Calculated properties

MnMgSSe, 2D sheet, keeping the MnFeSSe lattice by r2SCAN → magnetic moment per atom 1.24 μ_B/atom
La2CoCuSb4 (space group P-4m2), -1.5% biaxial strain in the (001) plane by PBEsol (remark: doubtful) → magnetic moment per atom 0.13 μ_B/atom
V₂HfMoSe₈ (space group Cmmm, no. 65) by SCAN → magnetic moment per atom 0.32 μ_B/atom
Mn₃ZnF₈ (space group P-42m, no. 111) by PBEsol → magnetic moment per atom 0.42 μ_B/atom
MnCl2 (space group P-3m1), on the lattice of NiCl2 by rev-vdW-DF2 → magnetic moment per atom 1.67 μ_B/atom
Heusler Co₂FeIn (space group Fm-3m, no. 225) by LDA (VWN) → magnetic moment per atom 1.28 μ_B/atom
MnV₂RuO₆ (space group R3, no. 146) by PBEsol → magnetic moment per atom 0.70 μ_B/atom
V₂SeO₆ (space group P4₂/mnm, no. 136) by r2SCAN → magnetic moment per atom 0.22 μ_B/atom
GdCrGe₃ (space group P6₃/mmc, no. 194) by PBEsol → magnetic moment per atom 1.65 μ_B/atom
calcite-type CrBO₃ by LDA → magnetic moment per atom 0.60 μ_B/atom
AgCrTe₂ (space group R3m, no. 160) by PBE+rVV10L+U → magnetic moment per atom 0.75 μ_B/atom
MnFePtCo (space group P4mm, no. 99), ε_[001] = -1.5%, uniaxial by PBEsol → magnetic moment per atom 2.14 μ_B/atom
Mg2Mn3O8 (space group C2/m) by WC → magnetic moment per atom 0.69 μ_B/atom
L12 Pd3Fe (space group Pm-3m), +2.4% biaxial strain in the (001) plane by PBEsol → magnetic moment per atom 1.06 μ_B/atom; vs expt.: unstrained Pd3Fe (Pm-3m): saturation moment per atom 1.09 μB (experimental moment per formula unit)
CaCo3Ti4O12 (space group Im-3) by r2SCAN → magnetic moment per atom 0.45 μ_B/atom
Heusler FeCo2Ge (space group Fm-3m), at 10 GPa by r2SCAN → magnetic moment per atom 1.49 μ_B/atom; vs expt.: FeCo2Ge (Fm-3m) at ambient pressure: saturation moment per atom 1.42 μB (polycrystal, saturation magnetisation at 5 K)
Ca₂RuO₄ (space group Cmce, no. 64), +2% equibiaxial strain in (001), other strain components zero by r2SCAN → magnetic moment per atom 0.29 μ_B/atom
TiV₂NbO₈ (space group C2/m, no. 12) by PBE → magnetic moment per atom 0.25 μ_B/atom
CoAl₂ (space group P-3m1, no. 164) by PBE → magnetic moment per atom 0.15 μ_B/atom
FeBr₂, 2D sheet by WC → magnetic moment per atom 1.33 μ_B/atom
Sr3YNiO6 (space group R-3c) by PBE+U → magnetic moment per atom 0.09 μ_B/atom
Ni8CO (space group P4/mmm), +2% uniaxial strain along [001] by PBEsol → magnetic moment per atom 0.24 μ_B/atom
MnGe3S2Se2 (space group Imm2), +3% biaxial strain in the (001) plane, other dimensions held by LDA → magnetic moment per atom 0.62 μ_B/atom
LiCoP₂O₇ (space group P1, no. 1) by r2SCAN → magnetic moment per atom 0.00 μ_B/atom
antiperovskite Co₃InN by AM05 → magnetic moment per atom 0.50 μ_B/atom
Bi₂AlFeO₆ (space group R3, no. 146) by PBEsol (remark: not the ground state) → magnetic moment per atom 0.50 μ_B/atom
NaMnSn₂F₁₁ (space group C2/m, no. 12) by r2SCAN → magnetic moment per atom 0.33 μ_B/atom
cubic perovskite SrFeO₃ by r2SCAN → magnetic moment per atom 0.76 μ_B/atom; vs expt.: saturation moment per atom 0.7 μB (in a saturating field, 4 K, pulsed-field magnetization along [111])
kappa-Fe3AlC (space group Pm-3m) by PBE+D2 → magnetic moment per atom 0.61 μ_B/atom
Cd₂MnO₄ (space group Fmmm, no. 69), under an applied pressure of 5 GPa by PBEsol → magnetic moment per atom 0.00 μ_B/atom
PtFeCo3Ni3 (space group P4mm) by r²SCAN+rVV10 → magnetic moment per atom 1.37 μ_B/atom
NiMo (space group P-6m2), on the lattice of NiFe by PBE → magnetic moment per atom 0.00 μ_B/atom